Q: What does vdW-DF-C09 give for a neutral missing selenium atom (6-fold site) in a sheet of Y₂Se₃ (yttrium selenide) (35-atom cell, Y-rich) (remark: doubtful: it includes the strain energy of another functional's geometry)?
A: The formation energy is 1.70 eV.

Q: What does PBE give for the (11-20) surface of anti-CdCl2-type Cs2O (R-3m) (6.2 Å film)?
A: The computed smallest direct gap is 0.793 eV.
When bulk Cs2O (R-3m) is measured, the smallest direct gap is 2.2 eV (powder, 4.2 K, optical absorption).